Experimentally, ZnIn2Te4 (I-4) has a thermal conductivity of 2.1 W/(m K) (300 K). When tetragonal zinc indium telluride in I-4 is calculated with DFT-r2SCAN, the r2SCAN Boltzmann-transport lattice thermal conductivity κl along the best-conducting direction at 300 K is 3.66 W m-1 K-1, the direction-averaged phonon thermal conductivity of the isotopically pure crystal at 300 K from the Boltzmann transport equation with r2SCAN is 3.68 W m-1 K-1, the proportion of heat-carrying phonon scattering due to four-phonon interactions in an r2SCAN BTE calculation at 300 K is 10.0 %, the Λ50 at 300 K (phonon BTE, r2SCAN) is 79.6 nm, the a-axis lattice thermal conductivity at 300 K (r2SCAN, phonon BTE) is 3.61 W m-1 K-1 and the b-axis lattice thermal conductivity at 300 K from the Boltzmann transport equation with r2SCAN is 3.61 W m-1 K-1.
When CaWO4 in I41/a is calculated with DFT-r2SCAN, the r2SCAN Boltzmann-transport lattice thermal conductivity κl along the best-conducting direction at 300 K is 2.93 W m-1 K-1.
When tetragonal MgAl2GeN4 in I-42m is calculated with DFT-r2SCAN, the r2SCAN Boltzmann-transport lattice thermal conductivity κl along the best-conducting direction at 300 K is 93.58 W m-1 K-1 and the relative increase in r²SCAN κ_lat at T = 300 K on removing phonon-isotope scattering is 13.34 %.
When LuInO3 in Ibca (temperature: 300) is calculated with DFT-r2SCAN, the r2SCAN Boltzmann-transport lattice thermal conductivity κl along the best-conducting direction at 300 K is 10.97 W m-1 K-1, the direction-averaged phonon thermal conductivity of the isotopically pure crystal at 300 K from the Boltzmann transport equation with r2SCAN is 10.35 W m-1 K-1, the proportion of heat-carrying phonon scattering due to four-phonon interactions in an r2SCAN BTE calculation at 300 K is 3.2 %, the Λ50 at 300 K (phonon BTE, r2SCAN) is 113.1 nm, the a-axis lattice thermal conductivity at 300 K (r2SCAN, phonon BTE) is 10.97 W m-1 K-1 and the b-axis lattice thermal conductivity at 300 K from the Boltzmann transport equation with r2SCAN is 10.39 W m-1 K-1.
We ran r2SCAN+rVV10 on tetragonal MgHgTe2 in I-42d (temperature: 300) and found that its r2SCAN Boltzmann-transport lattice thermal conductivity κl along the best-conducting direction at 300 K is 0.73 W m-1 K-1, its direction-averaged phonon thermal conductivity of the isotopically pure crystal at 300 K from the Boltzmann transport equation with r2SCAN is 0.72 W m-1 K-1, its proportion of heat-carrying phonon scattering due to four-phonon interactions in an r2SCAN BTE calculation at 300 K is 33.3 %, its Λ50 at 300 K (phonon BTE, r2SCAN) is 26.4 nm, its a-axis lattice thermal conductivity at 300 K (r2SCAN, phonon BTE) is 0.70 W m-1 K-1 and its b-axis lattice thermal conductivity at 300 K from the Boltzmann transport equation with r2SCAN is 0.70 W m-1 K-1.
When chalcopyrite ZnSiAs2 in I-42d is calculated with r2SCAN+rVV10, the r2SCAN Boltzmann-transport lattice thermal conductivity κl along the best-conducting direction at 300 K is 23.79 W m-1 K-1 and the increase in lattice thermal conductivity on isotopic purification at 300 K (dispersion-corrected r2SCAN) is 4.1 %.
We ran DFT-r2SCAN on tetragonal yttrium orthovanadate in I4_1/amd and found that its r2SCAN Boltzmann-transport lattice thermal conductivity κl along the best-conducting direction at 300 K is 11.51 W m-1 K-1.
When ilmenite cadmium metastannate in R-3 is calculated with DFT-r2SCAN, the r2SCAN Boltzmann-transport lattice thermal conductivity κl along the best-conducting direction at 300 K is 9.29 W m-1 K-1.
We ran DFT-r2SCAN on tetragonal AgZn2GaSe4 in I-42m and found that its r2SCAN Boltzmann-transport lattice thermal conductivity κl along the best-conducting direction at 300 K is 3.20 W m-1 K-1.
We ran DFT-r2SCAN on monoclinic AgMgGaSe3 in Cc (temperature: 300) and found that its r2SCAN Boltzmann-transport lattice thermal conductivity κl along the best-conducting direction at 300 K is 1.56 W m-1 K-1, its direction-averaged phonon thermal conductivity of the isotopically pure crystal at 300 K from the Boltzmann transport equation with r2SCAN is 1.37 W m-1 K-1, its proportion of heat-carrying phonon scattering due to four-phonon interactions in an r2SCAN BTE calculation at 300 K is 22.9 %, its Λ50 at 300 K (phonon BTE, r2SCAN) is 77.2 nm, its a-axis lattice thermal conductivity at 300 K (r2SCAN, phonon BTE) is 1.35 W m-1 K-1 and its b-axis lattice thermal conductivity at 300 K from the Boltzmann transport equation with r2SCAN is 1.17 W m-1 K-1.
When hexagonal LiBaP in P6_3/mmc is calculated with DFT-r2SCAN, the r2SCAN Boltzmann-transport lattice thermal conductivity κl along the best-conducting direction at 300 K is 3.15 W m-1 K-1.
When zinc-blende cadmium selenide is calculated with r2SCAN+rVV10, the r2SCAN Boltzmann-transport lattice thermal conductivity κl along the best-conducting direction at 300 K is 7.07 W m-1 K-1.
When Cu2InAlSe4 in I-4 (temperature: 300, grain: 20) is calculated with r2SCAN+rVV10, the r2SCAN Boltzmann-transport lattice thermal conductivity κl along the best-conducting direction at 300 K is 5.44 W m-1 K-1, the direction-averaged phonon thermal conductivity of the isotopically pure crystal at 300 K from the Boltzmann transport equation with r2SCAN is 5.44 W m-1 K-1, the proportion of heat-carrying phonon scattering due to four-phonon interactions in an r2SCAN BTE calculation at 300 K is 17.0 %, the Λ50 at 300 K (phonon BTE, r2SCAN) is 173.5 nm, the a-axis lattice thermal conductivity at 300 K (r2SCAN, phonon BTE) is 5.38 W m-1 K-1 and the b-axis lattice thermal conductivity at 300 K from the Boltzmann transport equation with r2SCAN is 5.38 W m-1 K-1.
We ran r2SCAN+rVV10 on RbK2Ag3P2 in R-3m and found that its r2SCAN Boltzmann-transport lattice thermal conductivity κl along the best-conducting direction at 300 K is 1.32 W m-1 K-1.
We ran DFT-r2SCAN on tetragonal Pt2SeS in P-4m2 and found that its r2SCAN Boltzmann-transport lattice thermal conductivity κl along the best-conducting direction at 300 K is 51.55 W m-1 K-1.
When trigonal Mg3MnTe4 in P-3m1 (temperature: 300, grain: 50) is calculated with DFT-r2SCAN (remark: without scattering by spins), the r2SCAN Boltzmann-transport lattice thermal conductivity κl along the best-conducting direction at 300 K is 1.99 W m-1 K-1, the direction-averaged phonon thermal conductivity of the isotopically pure crystal at 300 K from the Boltzmann transport equation with r2SCAN is 1.61 W m-1 K-1, the a-axis lattice thermal conductivity at 300 K (r2SCAN, phonon BTE) is 1.40 W m-1 K-1, the b-axis lattice thermal conductivity at 300 K from the Boltzmann transport equation with r2SCAN is 1.40 W m-1 K-1 and the r2SCAN BTE lattice thermal conductivity along c at 300 K is 1.99 W m-1 K-1.
When ZnAlPS in R3m is calculated with r2SCAN+rVV10, the r2SCAN Boltzmann-transport lattice thermal conductivity κl along the best-conducting direction at 300 K is 24.05 W m-1 K-1.
We ran r2SCAN+rVV10 on monoclinic Zn2Sn2SbP3 in C2 and found that its r2SCAN Boltzmann-transport lattice thermal conductivity κl along the best-conducting direction at 300 K is 19.96 W m-1 K-1.
We ran DFT-r2SCAN on CaFe2O4-type magnesium aluminate and found that its r2SCAN Boltzmann-transport lattice thermal conductivity κl along the best-conducting direction at 300 K is 16.11 W m-1 K-1.
We ran DFT-r2SCAN on orthorhombic RbCuHfTe3 in Pnma (temperature: 300, grain: 20) and found that its r2SCAN Boltzmann-transport lattice thermal conductivity κl along the best-conducting direction at 300 K is 1.75 W m-1 K-1, its direction-averaged phonon thermal conductivity of the isotopically pure crystal at 300 K from the Boltzmann transport equation with r2SCAN is 0.99 W m-1 K-1, its proportion of heat-carrying phonon scattering due to four-phonon interactions in an r2SCAN BTE calculation at 300 K is 11.0 %, its Λ50 at 300 K (phonon BTE, r2SCAN) is 12.4 nm, its a-axis lattice thermal conductivity at 300 K (r2SCAN, phonon BTE) is 0.89 W m-1 K-1 and its b-axis lattice thermal conductivity at 300 K from the Boltzmann transport equation with r2SCAN is 1.75 W m-1 K-1.
We ran DFT-r2SCAN on orthorhombic CsYHgSe3 in Cmcm and found that its r2SCAN Boltzmann-transport lattice thermal conductivity κl along the best-conducting direction at 300 K is 1.29 W m-1 K-1.
We ran r2SCAN+rVV10 on MgAl2Te4 in I-4 and found that its r2SCAN Boltzmann-transport lattice thermal conductivity κl along the best-conducting direction at 300 K is 6.05 W m-1 K-1.
When tetragonal Zn5Se4S in I-4 (temperature: 300) is calculated with DFT-r2SCAN, the r2SCAN Boltzmann-transport lattice thermal conductivity κl along the best-conducting direction at 300 K is 15.87 W m-1 K-1, the direction-averaged phonon thermal conductivity of the isotopically pure crystal at 300 K from the Boltzmann transport equation with r2SCAN is 16.23 W m-1 K-1, the proportion of heat-carrying phonon scattering due to four-phonon interactions in an r2SCAN BTE calculation at 300 K is 13.1 %, the Λ50 at 300 K (phonon BTE, r2SCAN) is 254.4 nm, the a-axis lattice thermal conductivity at 300 K (r2SCAN, phonon BTE) is 15.87 W m-1 K-1 and the b-axis lattice thermal conductivity at 300 K from the Boltzmann transport equation with r2SCAN is 15.87 W m-1 K-1.
We ran DFT-r2SCAN on trigonal PbGe2O6 in P-31m and found that its r2SCAN Boltzmann-transport lattice thermal conductivity κl along the best-conducting direction at 300 K is 19.41 W m-1 K-1.
We ran DFT-r2SCAN on tetragonal AgZn2InS4 in I-42m and found that its r2SCAN Boltzmann-transport lattice thermal conductivity κl along the best-conducting direction at 300 K is 3.86 W m-1 K-1.
When monoclinic Ga8O5(BO4)(BO3)3 in Cm (temperature: 300, grain: 1) is calculated with DFT-r2SCAN, the r2SCAN Boltzmann-transport lattice thermal conductivity κl along the best-conducting direction at 300 K is 7.18 W m-1 K-1, the direction-averaged phonon thermal conductivity of the isotopically pure crystal at 300 K from the Boltzmann transport equation with r2SCAN is 5.33 W m-1 K-1, the proportion of heat-carrying phonon scattering due to four-phonon interactions in an r2SCAN BTE calculation at 300 K is 8.0 %, the Λ50 at 300 K (phonon BTE, r2SCAN) is 53.2 nm, the a-axis lattice thermal conductivity at 300 K (r2SCAN, phonon BTE) is 4.73 W m-1 K-1 and the b-axis lattice thermal conductivity at 300 K from the Boltzmann transport equation with r2SCAN is 7.18 W m-1 K-1.
When tetragonal Ba3In2O6 in I4/mmm is calculated with DFT-r2SCAN, the r2SCAN Boltzmann-transport lattice thermal conductivity κl along the best-conducting direction at 300 K is 2.61 W m-1 K-1.
When orthorhombic strontium orthostannate in Imma is calculated with DFT-r2SCAN, the r2SCAN Boltzmann-transport lattice thermal conductivity κl along the best-conducting direction at 300 K is 5.63 W m-1 K-1.
When Ruddlesden–Popper Sr3Sn2O7 in Cmc2_1 (temperature: 300) is calculated with DFT-r2SCAN, the r2SCAN Boltzmann-transport lattice thermal conductivity κl along the best-conducting direction at 300 K is 2.88 W m-1 K-1, the direction-averaged phonon thermal conductivity of the isotopically pure crystal at 300 K from the Boltzmann transport equation with r2SCAN is 2.50 W m-1 K-1, the proportion of heat-carrying phonon scattering due to four-phonon interactions in an r2SCAN BTE calculation at 300 K is 13.3 %, the Λ50 at 300 K (phonon BTE, r2SCAN) is 27.1 nm, the a-axis lattice thermal conductivity at 300 K (r2SCAN, phonon BTE) is 2.09 W m-1 K-1 and the b-axis lattice thermal conductivity at 300 K from the Boltzmann transport equation with r2SCAN is 2.52 W m-1 K-1.
We ran DFT-r2SCAN on pseudobrookite magnesium dititanate and found that its r2SCAN Boltzmann-transport lattice thermal conductivity κl along the best-conducting direction at 300 K is 10.89 W m-1 K-1.
When pabstite (BaSnSi3O9) is calculated with DFT-r2SCAN, the r2SCAN Boltzmann-transport lattice thermal conductivity κl along the best-conducting direction at 300 K is 4.48 W m-1 K-1.
We ran r2SCAN+rVV10 on rhombohedral PbBi2Se4 in R-3m and found that its r2SCAN Boltzmann-transport lattice thermal conductivity κl along the best-conducting direction at 300 K is 1.72 W m-1 K-1.